Benchmark for L12 NbRh3

Lattice constant a: calculated: HSE06+D3 3.799 Å; HSE06 3.844 Å; SCAN 3.853 Å; PBE 3.891 Å; revTPSS 3.851 Å; rev-vdW-DF2 3.872 Å; RPBE 3.913 Å; r²SCANh 3.853 Å; PBE0 3.847 Å; PBEsol 3.845 Å; optB86b-vdW 3.869 Å; r2SCAN 3.866 Å; LDA 3.82 Å; r²SCAN+D4 3.856 Å | lab: 3.865 Å (L1_2); 3.857 Å (diffraction)
Volume: calculated: r²SCAN0 14.09 Å³/atom; PBE 14.73 Å³/atom; PBE0 14.23 Å³/atom; LDA 13.97 Å³/atom; r²SCANh 14.3 Å³/atom; MS0 14.31 Å³/atom; rev-vdW-DF2 14.51 Å³/atom; OFR2 14.31 Å³/atom; PBEsol 14.21 Å³/atom; rVV10 15.13 Å³/atom; r2SCAN 14.45 Å³/atom; MS2 14.3 Å³/atom; HSE06 14.21 Å³/atom; SevenNet-l3i5 (machine-learned potential) 14.92 Å³/atom | lab: 14.34 Å³/atom (diffraction); 14.43 Å³/atom (diffraction)